We ran r2SCAN on bulk Janus 3R-MoSSe and found that its calculated minimum direct band gap is 1.756 eV.
Experiment gives LaVO4 (I41/amd) a = 7.458, c = 6.542 Å (X-ray diffraction). We ran r2SCAN on tetragonal LaVO4 (I41/amd) and found that its a-axis length is 7.462 angstrom, its unit-cell edge length c is 6.550 angstrom, its mass per unit volume is 4.623 g/cc, its average distance from each atom to its closest neighbor is 1.841 angstrom, its minimum distance from La to its nearest neighbors is 2.468 angstrom and its longest center-to-vertex distance in the La coordination polyhedron is 2.554 angstrom.
We ran PBE on AgYOS (I-4m2) and found that its lowest zone-centre optic mode frequency (negative when imaginary) is -246.5 cm-1.
Experiment gives unstrained CoSi (B20 cubic, P213) a highest zone-centre phonon of 423.4 cm⁻¹ (single crystal, 40 K, inelastic neutron scattering). We ran PBE on epsilon-cobalt monosilicide (+2% uniaxial strain along [001]) (remark: without LO-TO splitting) and found that its highest-frequency Γ mode without LO–TO splitting is 422 cm-1.
When Ba2Co3O5 (barium cobalt oxide) (Immm) is calculated with PBE+U, the magnetic moment per atom is 0.00 μ_B/atom.
We ran PET-OMat-S (machine-learned potential) on FeCoB2 (iron cobalt boride) (Imma) and found that its shear modulus (VRH average) is 140.7 GPa and its Young's modulus (Voigt–Reuss–Hill average) is 359.9 GPa.
When perovskite potassium zinc fluoride (Pm-3m) (+1% uniaxial strain along [001]) is calculated with rSCAN, the m_e* is 0.46 m_e.
In the lab, SrSe (Fm-3m) shows a band gap of 3.81 eV (NaCl type, single crystal, 2 K, indirect, X conduction band to Gamma valence band). When rocksalt strontium selenide (Fm-3m) is calculated with GW (G₀W₀@LDA), the calculated bandgap energy is 3.50 eV.
When ZnSn2O5 (Cmcm) is calculated with LAK (remark: doubtful: it includes the strain energy of another functional's geometry), the formation energy per atom is -1.89 eV atom⁻¹.
When VNbC2 (vanadium niobium carbide) (P4/mmm) is calculated with PBEsol, the formation energy per atom is -0.54 eV atom⁻¹.
We ran PBEsol on intermetallic NbCu (P-6m2) and found that its cell volume per atom is 14.8 Å3/atom.
When Ga4Te2SeS (P3m1) is calculated with r2SCAN+D3(BJ), the m_h* (harmonic average over directions) is 0.210 m_e.
We ran PBE on YSc4N5 (yttrium scandium nitride) (Immm) and found that its a-axis length is 3.248 angstrom, its lattice parameter b is 4.616 angstrom, its unit-cell edge length c is 16.27 angstrom, its mass per unit volume is 4.612 g/cc, its average distance from each atom to its closest neighbor is 2.260 angstrom and its minimum distance from Sc to its nearest neighbors is 2.242 angstrom.
When ZnHg3Se2TeS (Pm) (+2% biaxial strain in the (001) plane) is calculated with WC, the elastic strain energy is 5.490 meV/atom and the ⟨σ_∥⟩ (tension positive) is 1.558 GPa.
We ran PBE on MgZn4O5 (R3m) (-1.5% biaxial strain in the (0001) plane) and found that its a-axis length is 3.223 angstrom, its unit-cell edge length c is 40.42 angstrom, its mass per unit volume is 5.013 g/cc, its average distance from each atom to its closest neighbor is 1.987 angstrom, its minimum distance from Mg to its nearest neighbors is 1.970 angstrom and its longest center-to-vertex distance in the Mg coordination polyhedron is 1.984 angstrom.
When Co3Sn2S2 (R-3m) (no spin) is calculated with PBE (remark: doubtful: it includes the strain energy of another functional's geometry), the relative energy (reference: run with ferromagnetic initial moments) is 15.78 meV per Co atom.